Computed values

With WC, we obtain for trigonal lanthanum scandium indium oxide (LaScIn2O6) in #164 (remark: doubtful: it includes the strain energy of another functional's geometry) a heat of formation of -2.52 eV atom⁻¹.
With PBE, we obtain for B2 TiCu in #221 (started as CsCl type) a heat of formation of -0.04 eV atom⁻¹. In the lab, TiCu (P4/nmm) shows a formation enthalpy of -19.2 kJ/mol (powder, high-temperature calorimetry).
With PBE, we obtain for tetragonal magnesium scandium niobium oxide (Mg2ScNbO6) in #123 a heat of formation of -2.43 eV atom⁻¹.
Calculations on HfZr3N4 in Cmmm with LDA (remark: doubtful: it includes the strain energy of another functional's geometry) yield a heat of formation of -2.17 eV atom⁻¹.
Calculations on orthorhombic Cu2Ga2HfSnO8 in #44 with SevenNet-l3i5 (machine-learned potential) yield a heat of formation of -1.60 eV atom⁻¹.
With PBE, we obtain for orthorhombic potassium titanium oxide (K2TiO3) in #71 (remark: doubtful: it includes the strain energy of another functional's geometry) a heat of formation of -2.02 eV atom⁻¹. When K2TiO3 (Cmcm) is measured, the formation enthalpy is -1610 kJ/mol.
Calculations on monoclinic SnZnSeTe in #6 with PBEsol yield a heat of formation of -0.30 eV atom⁻¹.
With PBE, we obtain for tetragonal gold hafnium sulfide (Au4HfS4) in #121 a heat of formation of -0.30 eV atom⁻¹.
Calculations on rhombohedral Al2Ga3N3As2 in #160 with LDA yield a heat of formation of -0.32 eV atom⁻¹.
Calculations on rhombohedral Sb2STe2 in #160 with PET-OMAD-S+D3(BJ) (machine-learned potential) yield a heat of formation of -0.17 eV atom⁻¹.
With PBE, we obtain for orthorhombic lithium indium tin oxide (LiInSnO4) in #26 a heat of formation of -1.70 eV atom⁻¹.
With PBE, we obtain for trigonal intermetallic Fe2Co7Ni in #156 a heat of formation of 0.04 eV atom⁻¹.
With PBEsol, we obtain for PbSi3CGe3 in R3m (remark: doubtful: it includes the strain energy of another functional's geometry) a heat of formation of 0.38 eV atom⁻¹.
Calculations on Cd3ZnSe4 in P3m1 with revTPSS (remark: doubtful: it includes the strain energy of another functional's geometry) yield a heat of formation of -0.54 eV atom⁻¹.
With SevenNet-l3i5 (machine-learned potential), we obtain for rhombohedral magnesium tin oxide (MgSnO3) in #155 a heat of formation of -2.06 eV atom⁻¹.
Calculations on Nb5Si3 in I4/mcm with rev-vdW-DF2 (remark: doubtful: it includes the strain energy of another functional's geometry) yield a heat of formation of -0.67 eV atom⁻¹. In experiments on it, the formation enthalpy is -108 kcal/mol (298 K).
With PET-OMat-S (machine-learned potential), we obtain for trigonal indium aluminum phosphide (In2AlP3) in #156 a heat of formation of -0.34 eV atom⁻¹.
Calculations on PbCdSe2 in R3m with PET-MAD-S 1.6 (machine-learned potential) yield a heat of formation of -0.59 eV atom⁻¹.
With PBE, we obtain for tetragonal zinc tin oxide (ZnSnO2) in #99 (remark: doubtful: it includes the strain energy of another functional's geometry) a heat of formation of -1.11 eV atom⁻¹.
Calculations on orthorhombic SnHgSTe in #25 with r2SCAN yield a heat of formation of -0.18 eV atom⁻¹.
Calculations on orthorhombic hafnium zirconium niobium oxide (HfZr2NbO8) in #21 with TPSS (remark: doubtful: it includes the strain energy of another functional's geometry) yield a heat of formation of -3.21 eV atom⁻¹.
With LDA, we obtain for tetragonal ruthenium cobalt silicide (RuCo2Si6) in #139 (remark: doubtful: it includes the strain energy of another functional's geometry) a heat of formation of -0.50 eV atom⁻¹.
Calculations on NaAg2Br2I in P3m1 with PBEsol yield a heat of formation of -0.74 eV atom⁻¹.
Calculations on wolframite-type FeNbO4 with PBEsol (remark: not the ground state) yield a heat of formation of -2.08 eV atom⁻¹.
With RPBE, we obtain for Hf2MnCo in I4mm (remark: doubtful: it includes the strain energy of another functional's geometry) a heat of formation of -0.21 eV atom⁻¹.
Calculations on monoclinic HfGeSi2O8 in #10 with MACE-MPA-0+D3(BJ) (machine-learned potential) yield a heat of formation of -2.78 eV atom⁻¹.
With MACE-MPA-0 (machine-learned potential), we obtain for L12 VPd3 a heat of formation of -0.23 eV atom⁻¹.
Calculations on cubic manganese iridium iron nitride (Mn6IrFeN2) in #225 with PBE yield a heat of formation of -0.14 eV atom⁻¹.
With SevenNet-0 (machine-learned potential), we obtain for tetragonal intermetallic Mn2FeNi in #123 a heat of formation of -0.01 eV atom⁻¹.
Calculations on tetragonal ordered Zn0.5Cd0.5Se in #99 with rev-vdW-DF2 yield a heat of formation of -0.11 eV atom⁻¹.
Calculations on tetragonal calcium titanium tin sulfide (CaTi2SnS6) in #123 with PET-OMAD-S (machine-learned potential) yield a heat of formation of -1.09 eV atom⁻¹.
Calculations on Re2Al in I4/mmm with SCAN (remark: doubtful: it includes the strain energy of another functional's geometry) yield a heat of formation of -0.36 eV atom⁻¹.